Q: What does PET-OMat-S (machine-learned potential) give for tetragonal CrCo4Ga3 (P4/mmm, tetragonal)?
A: The bulk modulus B0 is 177 GPa.

Task: estimate the HSE06 result for monoclinic MgAg2GeTe4 (C2, monoclinic).
Answer: mean atomic volume 32 A^3/atom

Q: What does HSE06 give for trigonal Ge6SSe3Te2 (P3m1, trigonal) ((0001) plane strained biaxially by +3%)?
A: The mean atomic volume is 25 A^3/atom.

Q: What does DD-RSH-CAM give for orthorhombic GeO2 (Ama2, orthorhombic)?
A: The calculated VBM–CBM gap is 8.4 eV.
Experimentally, GeO2 (rutile, P42/mnm) has a band gap of 4.68 eV.

Task: estimate the r2SCAN result for orthorhombic NbVTi2O8 (C222, orthorhombic) (in the unit cell of NbWTi2O8).
Answer: DOS near EF (about ±0.4 eV) 0.236 states/eV per atom, near-EF spin polarization 95.57 % and highest spin moment of any atom 1.669 μB

Q: What does PBEsol give for cubic NbPt (Pm-3m, cubic)?
A: The E_f is -0.3 eV/atom.

Q: What does PBEsol+SOC give for tetragonal ScRh5Sb (P4/mmm, tetragonal)?
A: The DOS near EF (about ±0.2 eV) is 1.091 states/eV per atom.

Q: What does HSE06 give for tetragonal CsHg4Bi3 (P4/mmm, tetragonal)?
A: The calculated VBM–CBM gap is 0.0 eV.

Q: What does HSE06 give for Ga3Al2N2Sb3 (Cm)?
A: The calculated VBM–CBM gap is 0.0 eV.

Q: What does SevenNet-0 (machine-learned potential) give for tetragonal CeLaCd3Pb3 (P-4m2, tetragonal) (biaxially strained by +2.4% in the (100) plane, cell otherwise fixed)?
A: The energy relative to the unstrained structure is 10.66 meV per atom and the average in-plane stress (tensile positive) is 2.372 GPa.

Q: What does r2SCAN give for monoclinic TiV2NbO8 (P2/m, monoclinic) (under 2.5 GPa pressure)?
A: The mean atomic volume is 10 A^3/atom.

Task: estimate the HSEsol result for rhombohedral AgAlS2 (R3m, rhombohedral).
Answer: calculated VBM–CBM gap 2.6 eV
Experimentally, AgAlS2 (I-42d) has a band gap of 3.13 eV (single crystal, room-temperature gap).